DFT results

| Formula | Symmetry | Case | Method | Remark | Result | expt. |
|---|---|---|---|---|---|---|
| ordered In<sub>0.5</sub>Al<sub>0.5</sub>BO<sub>3</sub> | R-3 | - | derived from the RPA on formation and cohesion (on r2SCAN's orbitals) | - | random-phase approximation (RPA) formation energy E<sub>f</sub> normalized per O atom -4.47 eV | - |
| Sm<sub>2</sub>CoGa<sub>8</sub> intermetallic | P4/mmm | (113) facet, no spin | DFT-r2SCAN | - | work function Φ 3.96 eV | - |
| yttrium indium oxide (Y<sub>3</sub>In<sub>5</sub>O<sub>12</sub>) | Ia-3d | - | G0W0 with spin-orbit coupling | - | computed band gap E<sub>g</sub> 3.89 eV | - |
| CuGaSeS | I2<sub>1</sub>2<sub>1</sub>2<sub>1</sub> | - | AFQMC on cohesion (against r2SCAN+rVV10) | - | ΔE<sub>coh</sub> (AFQMC − DFT) -0.13 eV atom⁻¹ | - |
| Ba<sub>3</sub>P<sub>2</sub>O<sub>6</sub> | P-1 | - | DFT-r2SCAN | - | computed band gap E<sub>g</sub> 3.18 eV | - |
| zirconium iron antimonide (Zr<sub>6</sub>FeSb<sub>2</sub>) | P-62m | - | DFT-r2SCAN | - | K<sub>0</sub> 111 GPa | - |
| Li<sub>2</sub>MnSiS<sub>4</sub> | I-4 | - | DFT-HSE06 | - | total magnetic moment per atom 0.00 μB per atom | - |
| ordered GeTe<sub>0.5</sub>Se<sub>0.5</sub> | Pm | - | r2SCAN+rVV10 | - | volume per atom 25.5 Å³/atom | - |
| calcium manganese zirconium fluoride (Ca<sub>3</sub>MnZr<sub>4</sub>F<sub>24</sub>) | Pm-3m | - | DFT-r2SCAN | the magnetic order is undecided | total magnetic moment per atom 0.16 μB per atom | - |
| CuAlTeSe | Cc | - | r2SCAN+rVV10 | - | ΔE<sub>f</sub> -0.55 eV atom⁻¹ | - |
| löllingite (iron diarsenide) | - | - | DFT-r2SCAN | - | ρ 7.59 g/cc; energy relative to competing phases -43 meV/atom; cohesive energy E<sub>c</sub> 3.60 eV atom⁻¹ | density 7.4 g/cm³ (loellingite) |
| Ca<sub>3</sub>As<sub>2</sub>P | P-62m | (10-11) facet | DFT-r2SCAN | - | surface energy 0.87 J/m2 | - |
| actinium cobalt oxide (Ac<sub>3</sub>CoO<sub>6</sub>) | Cmc2<sub>1</sub> | - | DFT-r2SCAN | - | K<sub>0</sub> 104 GPa | - |
| anduoite (ruthenium diarsenide) | - | - | DFT-HSE06 | - | computed minimum direct energy gap 1.57 eV; computed band gap in the presence of spin-orbit coupling 0.97 eV | band gap 0.8 eV (powder, 300 K, optical reflectance) |
| ordered CdTe<sub>0.2</sub>S<sub>0.8</sub> | P3m1 | - | r2SCAN+rVV10 | - | ρ 5.07 g/cc; energy relative to competing phases 31 meV/atom; cohesive energy E<sub>c</sub> 2.85 eV atom⁻¹ | - |
| scandium cobalt silicide (ScCoSi) | Pnma | - | DFT-r2SCAN | - | volume per atom 14.5 Å³/atom | - |
| Si<sub>3</sub>P<sub>4</sub> | I-42m | - | diffusion Monte Carlo on cohesion (with LDA's fixed nodes) | - | diffusion Monte Carlo cohesive energy 4.09 eV atom⁻¹ | - |
| GdPdZn<sub>2</sub> intermetallic | Cmcm | (112) facet | DFT-r2SCAN | - | surface energy 1.21 J/m2 | - |
| Ba2SrSeO6 | Fm-3m | - | r2SCAN+rVV10 | - | elastic shear modulus 63 GPa; E-modulus 162 GPa | - |
| magnesium ruthenium oxide (Mg<sub>2</sub>RuO<sub>4</sub>) | P4<sub>1</sub>22 | - | DFT-r2SCAN | - | computed band gap E<sub>g</sub> 0.55 eV | - |
| Pd<sub>7</sub>Zn intermetallic | Fm-3m | (331) facet | DFT-r2SCAN | - | surface energy 1.71 J/m2 | - |
| ordered Hg<sub>0.125</sub>Cd<sub>0.875</sub>Te | F-43m | - | r2SCAN+rVV10 | - | volume per atom 34.6 Å³/atom | - |
| lanthanum rhodium boride (LaRh<sub>3</sub>B<sub>2</sub>) | P6/mmm | compare: mixture | RPBE against the same mixture relaxed again | - | E<sub>RPBE</sub>(compound) − E<sub>RPBE</sub>(competing-phase mixture) 21 meV/atom | - |
| Sr<sub>2</sub>Bi intermetallic | I4/mmm | - | rev-vdW-DF2 | - | total magnetic moment per atom 0.00 μB per atom | - |